Crystal	Space group	System	Method	Remark	Result	measured
Ti$_3$Si$_5$C$_8$	No. 156	-	DFT (PBEsol)	-	bulk modulus 197 GPa	-
K2LiHgF6	#225	-	SevenNet-0 (machine-learned potential)	-	volume 15.3 Å³ per atom	-
InAl6P4As3	R3m	neutral As vacancy (site 3 of 3), 42-atom cell, from the pure elements	N12	doubtful: it includes the strain energy of another functional's geometry	formation energy 4.26 eV	-
TiSn$_2$TaSe$_5$S$_3$	No. 6	-	r2SCAN+D3(BJ)	-	volume 23.8 Å³ per atom	-
Hf$_2$Ta$_3$Nb$_2$C$_7$	No. 166	Mn-on-Nb substitution (Mn$_{\mathrm{Nb}}$), 25% Mn doping	DFT (PBEsol)	-	density of states within about 0.4 eV of the Fermi level 0.291 states/eV per atom; spin polarisation near the Fermi level -5.87 %; net spin moment of the cell 1.818 μB; largest spin moment on one atom 1.849 μB	-
NaCl-type InP	-	Ni-on-In substitution (Ni$_{\mathrm{In}}$), substituted fraction x = 1/16	r2SCAN meta-GGA	-	substitution energy 0.48 eV	-
Mo$_2$CrRuN$_4$	No. 164	(10$\bar{1}$0) slab, slab thickness = 9.7 Å	HISS	-	density of states within about 0.2 eV of the Fermi level 0.078 states/eV per atom; spin polarisation near the Fermi level -56.16 %; largest spin moment on one atom 2.456 μB	-
cubic KTaO$_3$	-	-	r2SCAN meta-GGA	-	volume 12.8 Å³ per atom	volume 12.69 Å³/atom (298 K, diffraction)
TcPdO$_4$	No. 14	-	SevenNet-0 (machine-learned potential)	-	formation energy -1.02 eV per atom	-
Cu$_3$TeS$_3$F	No. 160	neutral Cu on the S site (Cu$_{\mathrm{S}}$), relative to the pure elements, supercell of 32 atoms	HSE06 hybrid DFT	doubtful: it includes the strain energy of another functional's geometry	formation energy 2.19 eV	-
Ta$_{10}$Nb$_2$Ru$_3$	No. 8	-	DFT (PBEsol)	-	volume 16.6 Å³ per atom	-
CdHg$_2$STe$_2$	No. 44	(100) slab, slab thickness = 4.5 Å	rev-vdW-DF2	doubtful: it includes the strain energy of another functional's geometry	surface energy 0.26 J/m²	-
Fe2C	Pbcm	(010) surface, 7.3 Å film	DFT (PBEsol)	-	work function 4.99 eV	-
LiO	P42/mnm	-	DFT-LDA	-	theoretical widest gap near the Fermi level 3.236 eV; theoretical gap between filled and empty levels 3.236 eV	LiO (P63/mmc): optical gap 3.0 eV (powder, 295 K, UV/Vis diffuse reflectance)
NpRu2Si2	I4/mmm	(100) surface, 8.2 Å film	r2SCAN meta-GGA	doubtful: it includes the strain energy of another functional's geometry	surface energy 2.31 J/m²	-
VZnHgGa	No. 47	-	r2SCAN meta-GGA	-	density 10.27 g/cm³; mean distance to the nearest neighbour 2.751 Å; mean distance from Zn to its 12 nearest neighbours 2.809 Å; mean distance from Hg to its 12 nearest neighbours 2.809 Å	-
Mg$_3$FeO$_4$	No. 221	-	DFT (PBEsol)	-	magnetic moment 0.49 μB per atom	-
PtNi$_2$	No. 12	Cu-on-Ni substitution (Cu$_{\mathrm{Ni}}$) (next to 8 Ni and 4 Pt), substituted fraction x = 1/24	r2SCAN meta-GGA	-	density of states within about 0.4 eV of the Fermi level 1.035 states/eV per atom; spin polarisation near the Fermi level -67.38 %; net spin moment of the cell 23.94 μB; largest spin moment on one atom 0.926 μB	-
WIrCo$_2$	No. 63	(110) slab, slab thickness = 9.1 Å	DFT (PBEsol)	-	density of states within about 0.2 eV of the Fermi level 0.886 states/eV per atom; spin polarisation near the Fermi level -6.49 %; largest spin moment on one atom 1.025 μB	-
LaGaAl$_3$	No. 107	(100) slab, slab thickness = 6.4 Å	DFT-LDA	-	density of states within about 0.2 eV of the Fermi level 0.350 states/eV per atom	-
GeTi3O8	P2/m	H substituting for O (site 1 of 4), 12.5% H	r2SCAN meta-GGA	-	lattice constant a 4.597 Å; lattice constant b 2.920 Å; lattice constant c 9.177 Å; mean distance from the doped site to its 3 nearest neighbours 2.052 Å; change in volume per atom 0.755 %	-
Co$_3$Pt$_5$	No. 123	(110) slab, slab thickness = 3.8 Å	HSEsol	doubtful: it includes the strain energy of another functional's geometry	surface energy 2.41 J/m²	-
PbMn2Cl6	P-31m	-	SOGGA	-	largest spin moment on one atom 4.436 μB	-
PtNiAl$_2$	No. 225	(110) slab, slab thickness = 4.2 Å	DFT (PBEsol)	-	density of states within about 0.2 eV of the Fermi level 0.688 states/eV per atom	-